First-principles data

CdZn2In2O6 (space group R3m), -0.8% biaxial strain in the (11-20) plane by DFT (PBEsol) => cell volume per atom 13.4 Å^3/atom
O5 Ta2 (space group Cm, monoclinic), +4.5% uniaxial strain along [001], other dimensions held by DFT (PBE) => computed electronic band gap 2.92 eV; vs experiment: unstrained O5 Ta2 (Amm2): band gap = 4.0 eV (powder, diffuse reflectance)
As2 Cu4 K1 (space group R-3m, rhombohedral) by DFT (PBE) => electronic DOS in a window of about ±0.2 eV centered on the Fermi energy 0.285 states/eV per atom
α-NaOH (space group Cmcm), at 3 GPa by SevenNet-0 (machine-learned potential) => cell volume per atom 10.2 Å^3/atom; vs experiment: NaOH (P21/m) at ambient pressure: volume = 10.98 Å³/atom (diffraction)
Al6 As5 P1 (space group Pm, monoclinic), -3% biaxial strain in the (001) plane by DFT (PBE) => computed direct band gap 1.199 eV
NbCrRu2N4 (space group P3m1) by DFT (PBEsol) => computed electronic band gap 0.00 eV
As1 Ga4 In1 Sb4 (space group R3m, rhombohedral), -1% biaxial strain in the (0001) plane by DFT (PBEsol) => cell parameter a 4.276 Å, lattice parameter c 53.36 Å, theoretical density 5.635 g/cm3, mean NN distance 2.616 Å, minimum first-shell distance around As 2.567 Å, longest As–neighbour distance in the first coordination sphere 2.627 Å
Bi2SeTe2, sheet by HSE06 hybrid DFT => computed electronic band gap 1.34 eV
L10 AuCu (space group P4/mmm, tetragonal), at 1.5 GPa by EAM (force field) (remark: doubtful: it relaxed to a cell whose proportions differ from the given one's by over 8%) => cell volume per atom 14.0 Å^3/atom; vs experiment: AuCu (P4/mmm) at ambient pressure: volume = 14.39 Å³/atom (diffraction)
Co1 Fe1 Mn2 (space group Fm-3m, cubic) by DFT (PBE) => net magnetic moment μ 1.74 μB per atom
As2 Cr2 I2 V1 (space group C2/m, monoclinic), +1% biaxial strain in the (001) plane by DFT (PBEsol) => cell volume per atom 22.6 Å^3/atom
Ge1 Si1 Ti1 (space group C2/c, monoclinic), +0.8% biaxial strain in the (001) plane by PET-MAD-S 1.6 (machine-learned potential) => energy difference ΔE with respect to the unstrained lattice 1.254 meV/atom, ⟨σ∥⟩ (tension positive) 1.632 GPa
ordered Sn0.125Ge0.125Si0.75 (space group R3m, rhombohedral) by GW (G0W0@PBEsol) => computed direct band gap 0.515 eV
As2 Ca1 Ga1 Li1 (space group P3m1, trigonal) by r2SCAN meta-GGA => cell volume per atom 21.3 Å^3/atom
Ge-III by DFT-LDA => computed electronic band gap 0.52 eV
ordered Ga0.5Al1.5O3 (space group Pm, monoclinic) by DFT (PBE) => cell volume per atom 9.7 Å^3/atom
Al1 As4 Ga1 In2 (space group P-4m2, tetragonal), on the lattice of In2GaAlSb4 by DFT (PBEsol) (remark: without LO-TO splitting) => highest Γ-point phonon frequency 282 1/cm
Ge1 Si2 (space group Imm2, orthorhombic), at 2 GPa by r2SCAN meta-GGA (remark: without LO-TO splitting) => highest Γ-point phonon frequency 500 1/cm
Ga2 In1 N3 (space group R3, rhombohedral), -1.2% biaxial strain in the (0001) plane by SevenNet-0 (machine-learned potential) => energy difference ΔE with respect to the unstrained lattice 3.667 meV/atom, ⟨σ∥⟩ (tension positive) -3.846 GPa
SnSiO4 (space group P21) by DFT (PBE) (remark: doubtful) => directional harmonic mean hole mass ⟨1/mh*⟩⁻¹ 5.491 m0
Al2 As2 Ga1 P1 (space group Cm, monoclinic), -0.75% biaxial strain in the (001) plane by GFN1-xTB (tight binding) => energy difference ΔE with respect to the unstrained lattice 0.860 meV/atom, ⟨σ∥⟩ (tension positive) -0.830 GPa
Ti3Ta3Al2C4 (space group P3m1), +1% biaxial strain in the (10-10) plane by DFT (PBE) => cell volume per atom 13.2 Å^3/atom
ordered Al0.375Ga0.625N (space group Pmm2, orthorhombic) by rev-vdW-DF2 => cell volume per atom 10.9 Å^3/atom
Si4 Ta1 Ti2 V1 (space group Pmmm, orthorhombic), +0.75% uniaxial strain along [010] by MS2 => computed electronic band gap 0.00 eV
CrI2, sheet by WC (remark: doubtful) => directional harmonic mean hole mass ⟨1/mh*⟩⁻¹ 0.676 m0
SnWO5 (space group Pmma), -2.4% biaxial strain in the (001) plane by rev-vdW-DF2 => computed electronic band gap 0.00 eV
InSc5GaN7 (space group Cm) by mBJ => CBM effective mass 0.54 m0
Co6 Ge3 Si3 V1 (space group P6mm, hexagonal) by rSCAN => net magnetic moment μ 0.16 μB per atom
Al3 N4 Y1 (space group Pm, monoclinic) by HSE06@PBE => computed direct band gap 4.265 eV
As1 I1 Mo1 (space group Pnma, orthorhombic), at 2 GPa by PBE+D3(BJ) => cell volume per atom 21.5 Å^3/atom
Ag4 Fe1 O16 V7 (space group Pm, monoclinic) by PBE+U => cell volume per atom 11.1 Å^3/atom
ordered Sn0.5Ge0.5S, atomically thin sheet, +1.5% uniaxial strain in its plane, at right angles to a shortest lattice vector by r2SCAN meta-GGA => valence band maximum below the vacuum level 4.97 eV